First-principles data

hcp Re (P63/mmc) was studied in r²SCAN, where its volume equals 14.7 Å³ per atom. As measured, Re (P63/mmc) has a volume of 14.71 Å³/atom (diffraction).
rutile SnO2 was studied in GGA-PBE, where its bulk modulus equals 172 GPa. As measured, SnO2 (P42/mnm) has a bulk modulus of 212.3 GPa (single crystal, 298 K, ultrasonic pulse superposition).
Within DFT-LDA, Ta2Rb3AsS11 (#9) is found to have a volume of 23.9 Å³ per atom. Experimentally, Ta2Rb3AsS11 (Cc) has a volume of 25.67 Å³/atom (100 K, diffraction).
O'3-NaNiO2 (C2/m) was studied in vdW-DF-cx, where its spin moment of Ni equals 0.69 μB. Experimentally, it has an ordered moment of 1 μB (monoclinic Jahn-Teller distorted layered structure, powder, for Ni, neutron diffraction).
Within revPBE, omega-WB2 is found to have a bulk modulus of 315 GPa. Measurements on it find a bulk modulus of 349 GPa (powder, ultrasonic).
stibnite Sb2S3 (#62) was studied in rev-vdW-DF2, where its isotropic shear modulus equals 16.6 GPa, its isotropic Young's modulus equals 42.1 GPa, its isotropic Poisson's ratio equals 0.267, its elastic constant C11 equals 35.2 GPa, its elastic constant C12 equals 17.5 GPa and its elastic constant C13 equals 14.7 GPa.
perovskite CoRbF3 was studied in GGA-PBEsol (remark: without LO-TO splitting), where its highest zone-center phonon equals 371 cm⁻¹. When it is measured, the highest zone-centre phonon is 372.6 cm⁻¹ (infrared reflectivity fit).
T′-Nd2CuO4 (I4/mmm) was studied in HSE (remark: without LO-TO splitting), where its highest zone-center phonon equals 521 cm⁻¹. In experiments on it, the highest zone-centre phonon is 511 cm⁻¹ (tetragonal T' structure, single crystal, infrared reflectivity).